DFT results

crystal & symmetry & system & experiment & theory & result \\
\hline
tungsten trisulfide (WS₃) & P4/ncc, #130 & 2D form, 2-layer stack & - & rev-vdW-DF2 & ionization energy 5.95 eV \\
Ge₂Si(100) & I4̄m2, #119 & slab thickness 6.0 Å, H-passivated & - & PBE & ionization energy 4.70 eV \\
α-lithium oxide & - & - & volume 8.18 Å³/atom (diffraction) & PBE & volume 8.3 Å³/atom \\
Mg₄S₂TeSe & Pm, #6 & - & - & PBEsol & mean distance from Mg to its 4 nearest neighbours 2.567 Å \\